First-principles data

At the rev-vdW-DF2 level, intermetallic MoAu6Al (space group P4/mmm, #123) (remark: not the ground state; doubtful: it includes the strain energy of another functional's geometry) shows a formation enthalpy of 0.13 eV per atom.

According to DFT-PBEsol, the lanthanum zinc germanide LaZnGe (space group P4/nmm, #129) has a D(E) averaged from about 0.2 eV below to about 0.2 eV above EF of 0.990 states/eV per atom, a free-carrier plasma energy averaged over all directions of 3.514 eV, a bare in-plane plasma frequency ωp,ab of 4.075 eV, a Drude plasma energy ħω_p along the c axis of 1.958 eV, a (ρλ)_avg over directions of 13.79 10⁻¹⁶ Ω m² and an in-plane ρλ product of 11.03 10⁻¹⁶ Ω m².

According to DFT-PBEsol, rhombohedral bismuth (under uniaxial strain of +3% in the [1-100] direction) (remark: doubtful: it relaxed to a cell whose proportions differ from the given one's by over 8%) has a volume of 34.3 Å^3/atom. Experiment gives unstrained Bi (R-3m) a volume of 34.99 Å³/atom (4 K, diffraction).

At the rVV10 level, h-gallium telluride (under uniaxial strain of -2.4% in the [1-100] direction) shows a volume of 31.3 Å^3/atom. Experiment gives unstrained GaTe (C2/m) a volume of 29.94 Å³/atom (diffraction).

According to hybrid DFT (HSE06), intermetallic Pt2AgAu5 (space group I4/mmm, #139) has a D(E) averaged from about 0.2 eV below to about 0.2 eV above EF of 0.273 states/eV per atom.

According to HSEsol, the yttrium aluminum nitride Y2AlN (space group C2/m, #12) has a D(E) averaged from about 0.4 eV below to about 0.4 eV above EF of 0.389 states/eV per atom.

According to hybrid DFT (HSE06), intermetallic IrCuAl2 (space group Cmme, #67) has a D(E) averaged from about 0.2 eV below to about 0.2 eV above EF of 0.052 states/eV per atom.

At the DFT-PBEsol level, intermetallic MgScRh (space group P-62m, #189) shows a K0 of 99 GPa.

According to DFT-PBEsol, B6As5N (space group P31m, #157) has a calculated Eg of 0.80 eV.

At the DFT (r2SCAN) level, BaSr2Zn3O6 (space group C2) (at 4.5 GPa) (remark: without LO-TO splitting) shows a highest Γ-point phonon frequency of 685 cm⁻¹.

According to MS1, In2Al2As3Sb (space group R3m) has a volume of 27.3 Å^3/atom.

At the MACE-MPA-0 (machine-learned potential) level, the palladium nickel germanide Pd2NiGe4 (space group R-3m, #166) shows a single-crystal elastic constant C44 of 47.13 GPa, a Poisson's ratio νH in the Hill approximation of 0.363, a speed of sound (longitudinal, polycrystalline) of 4.301 km s⁻¹, a polycrystalline shear wave velocity of 1.996 km s⁻¹ and a ΘD (elastic) of 261.8 K.

According to DFT (r2SCAN), B4PAsSb2 (space group Pmm2, #25) (external pressure of 3 GPa) has a lowest optical-branch frequency at the BZ center (negative for an imaginary mode) of 113.5 cm⁻¹, an orientation-averaged phonon thermal conductivity at 300 K of 165.0 W/mK and a Tr(κL)/3 at 300 K with zero isotopic mass variance of 202.6 W/mK.

At the hybrid DFT (HSE06) level, intermetallic AgAuIn2Bi2 (space group F222, #22) (remark: doubtful: it relaxed to a cell whose proportions differ from the given one's by over 8%) shows a D(E) averaged from about 0.2 eV below to about 0.2 eV above EF of 0.326 states/eV per atom.

According to MACE-MPA-0 (machine-learned potential), Tl2AlZn3Y3La3 (space group Imm2, #44) has a lowest optical-branch frequency at the BZ center (negative for an imaginary mode) of 30.81 cm⁻¹.

At the DFT-PBEsol level, the silver aluminum gallium oxide Ag3AlGa2O6 (space group C2/m, #12) (under uniaxial strain of +2% in the [001] direction) shows a volume of 11.6 Å^3/atom.

According to r2SCAN+D3(BJ), Zn2Cd2S3Se (space group Cmm2, #35) (remark: doubtful: it includes the strain energy of another functional's geometry) has a formation enthalpy of -0.88 eV per atom.

At the DFT-PBEsol level, GaIn2Cd3P3Se3 (space group Cm, #8) (external pressure of 2 GPa) shows a calculated Eg (direct) of 0.665 eV.

At the r2SCAN+D3(BJ) level, Ga3InTe3S (space group P3m1, #156) shows a cell parameter a of 4.027 angstrom, a length of lattice vector c of 16.78 angstrom, a calculated density of 5.205 g cm⁻³, an average nearest-neighbour interatomic distance of 2.567 angstrom, a shortest bond length from S to its first coordination sphere of 2.560 angstrom and a maximum distance from S to its first-shell neighbors of 2.560 angstrom.

At the DFT-PBEsol level, intermetallic VMo (space group Imma, #74) shows a formation enthalpy of -0.13 eV per atom.

According to PBEsol+D3(BJ), InAlSb2 (space group P3m1) (-0.75% biaxial strain in the (0001) plane) has a calculated Eg (direct) of 0.312 eV.

At the HSE06+D3(BJ) level, the aluminum selenide Al2Se5 (space group C2/m, #12) shows a K0 of 27 GPa.

According to HSE06+BSE, Sn2GeSiO8 (space group Cmmm) has a refractive index n at 589 nm with electron-hole interaction of 1.983.

According to rev-vdW-DF2, InS (space group R-3m) has a volume of 26.8 Å^3/atom. When InS (Pnnm) is measured, the volume is 23.29 Å³/atom (diffraction).

At the DFT (r2SCAN) level, aluminum nitride (space group P42/mnm, #136) (external pressure of 3 GPa) (remark: without LO-TO splitting) shows a highest Γ-point phonon frequency of 847 cm⁻¹. Experiment gives AlN (F-43m) a highest zone-centre phonon of 646 cm⁻¹ (film, infrared spectroscopic ellipsometry).

At the r2SCAN+D3(BJ)-ATM level, the barium scandium gold oxide Ba2ScAuO4 (space group P4/mmm, #123) shows a calculated Eg (direct) of 2.291 eV.

According to hybrid DFT (HSE06), the cadmium mercury zinc selenide CdHgZn2Se4 (space group I-4, #82) has a calculated Eg of 1.36 eV.

According to DFT-PBEsol, AlB2-type yttrium diboride has a cell parameter a of 3.271 angstrom, a length of lattice vector c of 3.818 angstrom, a calculated density of 5.187 g cm⁻³ and an average nearest-neighbour interatomic distance of 2.154 angstrom. As measured, it has a = 3.3 Å (AlB2 type) and a density of 5.07 g/cm³ (AlB2 type, calculated from lattice constants, X-ray density).

At the hybrid DFT (HSE06) level, Pt3Au6ZnHg2 (space group Cmm2) (+2% biaxial strain in the (100) plane) shows a calculated Eg of 0.00 eV.

At the HLE17 level, the rubidium sodium phosphide Rb2NaP (space group P63/mmc, #194) shows a calculated Eg (direct) of 0.925 eV.

According to DFT (r2SCAN), Sn5C4Si3 (space group P3m1) has a volume of 17.9 Å^3/atom.

According to DFT (r2SCAN), the strontium manganese oxide Sr2MnO3 (space group Immm, #71) (fixed Sr2CuO3 cell) has an average nearest-neighbour interatomic distance of 2.131 angstrom and an average distance from the Mn site to its 4 nearest neighbors of 1.955 angstrom.